DFT results

Compound & Symmetry & Case & Method & Result & measured \\
\hline
monoclinic Zr-Al compound ZrAl$_6$ & C2/m, no. 12 & - & GGA-PBEsol & D$_{calc}$ 3.468 g cm⁻³; mean NN distance 2.817 Å; length of lattice vector a 9.887 Å; cell parameter along the b axis 2.873 Å; cell parameter along the c axis 8.650 Å; β (conventional cell) 99.47 deg & - \\
CuAgAl2S2Te2 & C2 & P1 order with 50% unlike pairs & r²SCAN & D$_{calc}$ 4.726 g cm⁻³; mean NN distance 2.420 Å; length of lattice vector a 8.275 Å; cell parameter along the b axis 11.15 Å; cell parameter along the c axis 8.301 Å; β (conventional cell) 90.70 deg & - \\
trigonal Hg$_3$Cd$_3$S$_2$Te$_4$ & P3m1, no. 156 & - & GGA-PBEsol & D$_{calc}$ 6.709 g cm⁻³; mean NN distance 2.676 Å; length of lattice vector a 4.447 Å; cell parameter along the c axis 21.88 Å; mean distance between the Hg site and its first-shell neighbors 2.720 Å & - \\
rhombohedral Cu-Bi compound Cu$_3$Bi & R$\bar{3}$m, no. 166 & - & r²SCAN & D$_{calc}$ 10.54 g cm⁻³; mean NN distance 2.619 Å; length of lattice vector a 5.123 Å; cell parameter along the c axis 24.93 Å; min. NN distance for Bi 2.927 Å & - \\
monoclinic magnesium cadmium mercury selenide MgCd$_2$Hg$_2$Se$_5$ & C2, no. 5 & - & HSE & D$_{calc}$ 6.062 g cm⁻³; mean NN distance 2.638 Å; length of lattice vector a 6.124 Å; cell parameter along the b axis 30.56 Å; cell parameter along the c axis 6.120 Å; β (conventional cell) 90.00 deg & - \\
orthorhombic cobalt indium boride Co$_3$In$_2$B$_2$ & Cmmm, no. 65 & - & GGA-PBEsol & D$_{calc}$ 8.908 g cm⁻³; mean NN distance 2.198 Å; length of lattice vector a 2.978 Å; cell parameter along the b axis 18.70 Å; cell parameter along the c axis 2.865 Å; mean bond length between the In site and its 14 nearest neighbours 2.832 Å & - \\
tetragonal Ca-In-Sn compound Ca$_5$In$_4$Sn & P4/mmm, no. 123 & - & r²SCAN & D$_{calc}$ 4.566 g cm⁻³; mean NN distance 3.310 Å & - \\
Ti2Ag2CoCuAl2 & P-4m2 & - & GGA-PBEsol & D$_{calc}$ 7.031 g cm⁻³; mean NN distance 2.636 Å; length of lattice vector a 4.331 Å; cell parameter along the c axis 6.143 Å; mean bond length between the Ag site and its 8 nearest neighbours 2.655 Å & - \\
monoclinic Hg$_3$Sn$_3$S$_2$Te$_4$ & Pm, no. 6 & - & GGA-PBEsol & D$_{calc}$ 7.803 g cm⁻³; mean NN distance 2.789 Å; length of lattice vector a 7.443 Å; cell parameter along the b axis 4.196 Å; cell parameter along the c axis 10.45 Å; β (conventional cell) 92.08 deg & - \\
WHf4C5 & R3m & - & r²SCAN & D$_{calc}$ 10.58 g cm⁻³; mean NN distance 2.099 Å; length of lattice vector a 3.577 Å; cell parameter along the c axis 40.70 Å; mean bond length between the Hf site and its 4 nearest neighbours 2.170 Å & - \\
HfRuGe & Ima2 & - & r²SCAN & D$_{calc}$ 12.07 g cm⁻³; mean NN distance 2.598 Å; length of lattice vector a 7.447 Å; cell parameter along the b axis 11.59 Å; cell parameter along the c axis 6.733 Å; min. NN distance for Ru 2.495 Å & - \\
CdGe3C2 & P3m1 & - & r²SCAN & D$_{calc}$ 5.805 g cm⁻³; mean NN distance 1.989 Å; length of lattice vector a 3.510 Å; cell parameter along the c axis 9.501 Å; mean bond length between the Cd site and its 3 nearest neighbours 2.277 Å & - \\
Ga2S3 & R-3c & - & r²SCAN & D$_{calc}$ 4.305 g cm⁻³; mean NN distance 2.389 Å; length of lattice vector a 6.147 Å; cell parameter along the c axis 16.67 Å; mean bond length between the Ga site and its 6 nearest neighbours 2.466 Å & Ga2S3 (Cc): density = 3.65 g/cm³ (298 K) \\
orthorhombic Y$_4$Sb$_3$Bi & Pmmm, no. 47 & - & r²SCAN & D$_{calc}$ 6.359 g cm⁻³; mean NN distance 3.109 Å & - \\
trigonal tin nickel fluoride Sn$_2$NiF$_6$ & P$\bar{3}$, no. 147 & ferromagnetic (10$\bar{1}$0) planes stacked antiferromagnetically & r2SCAN+rVV10 & D$_{calc}$ 5.480 g cm⁻³; mean NN distance 2.079 Å & - \\
cubic lanthanum iridium boride LaIr$_3$B & Pm$\bar{3}$m, no. 221 & - & GGA-PBEsol & D$_{calc}$ 15.60 g cm⁻³; mean NN distance 2.307 Å; length of lattice vector a 4.261 Å; mean bond length between the La site and its 12 nearest neighbours 3.013 Å & - \\
MnCo5Tl6 & Cmmm & - & GGA-PBEsol & D$_{calc}$ 13.45 g cm⁻³; mean NN distance 2.713 Å; length of lattice vector a 4.454 Å; cell parameter along the b axis 13.63 Å; cell parameter along the c axis 6.407 Å; mean bond length between the Tl site and its 8 nearest neighbours 2.764 Å & - \\
cubic Mg-Ag-Sn compound MgAg$_4$Sn & F$\bar{4}$3m, no. 216 & - & GGA-PBEsol & D$_{calc}$ 8.371 g cm⁻³; mean NN distance 2.873 Å; length of lattice vector a 7.696 Å; mean bond length between the Mg site and its 16 nearest neighbours 3.226 Å & - \\
rhombohedral Sc-Ir-Pb compound Sc$_2$Ir$_3$Pb$_2$ & R3m, no. 160 & - & r²SCAN & D$_{calc}$ 13.36 g cm⁻³; mean NN distance 2.762 Å; length of lattice vector a 4.583 Å; cell parameter along the c axis 22.15 Å; mean distance between the Pb site and its first-shell neighbors 2.935 Å & - \\
tetragonal titanium iron nitride TiFeN & P4/nmm, no. 129 & - & r²SCAN & D$_{calc}$ 6.193 g cm⁻³; length of lattice vector a 2.990 Å; cell parameter along the c axis 7.061 Å & - \\
triclinic C$_{12}$H$_8$N$_2$Se$_4$ & P$\bar{1}$, no. 2 & - & r2SCAN+D3(BJ) & D$_{calc}$ 2.573 g cm⁻³; mean NN distance 1.293 Å; length of lattice vector a 3.919 Å; cell parameter along the b axis 8.265 Å; cell parameter along the c axis 10.28 Å; mean distance between the Se site and its first-shell neighbors 1.645 Å & - \\
monoclinic Ca-Co-Ni-Ga compound Ca$_4$CoNi$_3$Ga$_8$ & Cm, no. 8 & - & r²SCAN & D$_{calc}$ 5.506 g cm⁻³; mean NN distance 2.542 Å; length of lattice vector a 7.993 Å; cell parameter along the b axis 13.75 Å; cell parameter along the c axis 5.602 Å; β (conventional cell) 111.0 deg & - \\
orthorhombic Ni-Ag compound Ni$_7$Ag & Fmm2, no. 42 & - & GGA-PBEsol & D$_{calc}$ 9.613 g cm⁻³; mean NN distance 2.460 Å; length of lattice vector a 5.009 Å; cell parameter along the b axis 8.211 Å; cell parameter along the c axis 8.715 Å; mean bond length between the Ni site and its 12 nearest neighbours 2.510 Å & - \\
monoclinic Hg$_2$Zn$_2$Se$_3$S & Pm, no. 6 & - & HSE & D$_{calc}$ 6.580 g cm⁻³; mean NN distance 2.462 Å; length of lattice vector a 5.878 Å; cell parameter along the b axis 4.143 Å; cell parameter along the c axis 8.299 Å; β (conventional cell) 90.08 deg & - \\
orthorhombic Mg$_3$CdS$_3$Se & Pmm2, no. 25 & - & r²SCAN & D$_{calc}$ 3.098 g cm⁻³; mean NN distance 2.480 Å; length of lattice vector a 4.095 Å; cell parameter along the b axis 4.095 Å; cell parameter along the c axis 11.52 Å; mean bond length between the Mg site and its 4 nearest neighbours 2.490 Å & - \\
rhombohedral nickel platinum fluoride NiPtF$_6$ & R$\bar{3}$, no. 148 & - & GGA-PBEsol & D$_{calc}$ 6.405 g cm⁻³; mean NN distance 1.957 Å; length of lattice vector a 4.936 Å; cell parameter along the c axis 13.55 Å; mean bond length between the Ni site and its 6 nearest neighbours 1.966 Å & density = 6.35 g/cm³ (LiSbF6 type, powder), a = 5.005 Å (X-ray diffraction) \\
tetragonal Sn$_5$Ge$_3$O$_8$ & P4mm, no. 99 & P4mm ordering, 33% unlike pairs & r2SCAN+rVV10 & D$_{calc}$ 6.151 g cm⁻³; mean NN distance 2.143 Å; length of lattice vector a 3.713 Å; cell parameter along the c axis 18.40 Å & - \\
orthorhombic silver indium tin antimonide Ag$_4$InSn$_2$Sb & Pmm2, no. 25 & - & GGA-PBEsol & D$_{calc}$ 8.792 g cm⁻³; mean NN distance 2.827 Å; length of lattice vector a 3.717 Å; cell parameter along the b axis 4.405 Å; cell parameter along the c axis 10.45 Å; mean bond length between the Ag site and its 9 nearest neighbours 2.924 Å & - \\
orthorhombic Fe-Pt-Ga compound Fe$_3$Pt$_4$Ga & Pmmm, no. 47 & - & GGA-PBEsol & D$_{calc}$ 15.43 g cm⁻³; mean NN distance 2.633 Å; length of lattice vector a 3.689 Å; cell parameter along the b axis 3.858 Å; cell parameter along the c axis 7.694 Å; mean bond length between the Ga site and its 12 nearest neighbours 2.715 Å & - \\
hexagonal calcium arsenide Ca$_3$As$_2$ & P6$_3$/mmc, no. 194 & - & HSE & D$_{calc}$ 2.710 g cm⁻³; mean NN distance 2.862 Å; length of lattice vector a 4.856 Å; cell parameter along the c axis 16.20 Å; mean distance between the As site and its first-shell neighbors 2.948 Å & Ca3As2 (phase not stated): density = 3.031 g/cm³ (298 K) \\
trigonal SnGe$_4$Pb & P3m1, no. 156 & - & r²SCAN & D$_{calc}$ 6.137 g cm⁻³; mean NN distance 2.572 Å; length of lattice vector a 4.277 Å; cell parameter along the c axis 10.53 Å; mean bond length between the Pb site and its 4 nearest neighbours 2.686 Å & - \\
Mg2NbO3 & C2/m & - & r²SCAN & D$_{calc}$ 5.274 g cm⁻³; mean NN distance 2.066 Å; length of lattice vector a 5.227 Å; cell parameter along the b axis 9.496 Å; cell parameter along the c axis 2.880 Å; β (conventional cell) 123.4 deg & - \\